| Formula | Symmetry | Functional | V/N [Å^3/atom] | experiment |
|---|---|---|---|---|
| senarmontite (diantimony trioxide) | - | r²SCAN+rVV10 | 17.1 | volume 17.34 Å³/atom (diffraction) |
| Ru<sub>3</sub>ReMg<sub>4</sub>B<sub>16</sub> | No. 6 | r²SCAN+rVV10 | 9.4 | - |
| GaAlGeSiAs2 | Pmn21 | DFT-r2SCAN | 22.3 | - |
| AlLa<sub>3</sub>O | No. 221 | r²SCAN+rVV10 | 25.3 | - |
| HgTi2O5 | P-1 | r²SCANh | 16.5 | - |
| Pd<sub>8</sub>Hf | No. 139 | DFT-r2SCAN | 15.3 | - |
| FeCoNiGa | F-43m | DFT-r2SCAN | 11.7 | - |
| Ta4N5 | I4/m | DFT-r2SCAN | 11.2 | - |